Simulation summary

Compound & Space group & lab value & Functional & Formation energy per atom [eV per atom] \\
\hline
cubic perovskite barium lithium fluoride & - & - & r²SCAN & -3.80 \\
orthorhombic ordered Mg0.75Cd0.25O & Cmmm & - & r²SCAN & -2.47 \\
B2 ruthenium monoaluminide & - & formation enthalpy -124 kJ/mol (give or take 0.017, by direct synthesis calorimetry) & r²SCAN & -0.71 \\
rhombohedral TiNb3O6 & R-3 & - & r²SCAN+U & -2.84 \\
gamma-trizinc diphosphate & P21/c & Zn3(PO4)2 (phase not stated): formation enthalpy -2892 kJ/mol, or -2.306 eV/atom (298 K) & r²SCAN & -2.13 \\
rock-salt sodium bromide & - & formation enthalpy -1.88 eV/atom (291 K) & r²SCAN+rVV10 & -1.80 \\
olivine lithium tetrabromozincate & - & - & r²SCAN & -1.44 \\
Sn2Sb2Te5 & P-3m1 & - & r²SCAN+rVV10 & -0.20 \\
orthorhombic Li2FeBr4 & Cmmm & - & r²SCAN+U & -1.35 \\
orthorhombic lanthanum yttriate & Imma & - & r²SCAN & -3.72 \\
rhombohedral chromium(III) carbodiimide & R-3c & - & r²SCAN & -0.27 \\
monoclinic Cs2SiS3 & C2/m & - & r²SCAN+rVV10 & -1.35 \\